First-principles data

B₃NP₂ in #44 ((100) biaxial strain, ε = +1%) was studied in GFN1-xTB (tight binding), where its volume per atom equals 10 A^3/atom.

Within GGA-PBEsol, NiCoO₂ in #166 ((0001) biaxial strain, ε = +2.25%) is found to have a volume per atom of 10 A^3/atom.

Nb₂PAsS₆ in #8 was studied in PBE+D3(BJ), where its volume per atom equals 20 A^3/atom.

Zr2V3N5 in R-3m was studied in GGA-PBE, where its volume per atom equals 10 A^3/atom.

Within GGA-PBEsol, hcp Cu in P63/mmc is found to have a volume per atom of 11 A^3/atom. As measured, Cu (Fm-3m) has a volume of 11.50 Å³/atom (diffraction).

ordered PbTe₀.₇₅S₀.₂₅ in #65 was studied in PET-MAD-S 1.6 (machine-learned potential), where its volume per atom equals 31 A^3/atom.

Within rev-vdW-DF2, Ge2Bi2Te5 in R3m is found to have a volume per atom of 32 A^3/atom.

Within GGA-PBE, HgSnCO in #160 is found to have a volume per atom of 17 A^3/atom.

B₅P₂As₂Sb in #119 was studied in GGA-PBEsol, where its volume per atom equals 14 A^3/atom.

Pb₂Si₃C₃Sn₂ in #156 was studied in rev-vdW-DF2, where its volume per atom equals 19 A^3/atom.

Within PBE+D3, zinc-blende AlAs in F-43m is found to have a volume per atom of 23 A^3/atom. Experiment gives it a volume of 22.67 Å³/atom (diffraction).

Within r²SCAN, BiRuO₃ in #161 is found to have a volume per atom of 12 A^3/atom.

L12 Pd₃Au ((110) biaxial strain, ε = +2%) was studied in r²SCAN, where its volume per atom equals 16 A^3/atom.

Sr2HgH6 in I4/mmm was studied in LDA, where its volume per atom equals 12 A^3/atom.

cubic SrTiO₃ was studied in LAK, where its volume per atom equals 12 A^3/atom. In the lab, it shows a volume of 11.91 Å³/atom (diffraction).

CuAuSn in I4/mmm was studied in GGA-PBE, where its volume per atom equals 19 A^3/atom.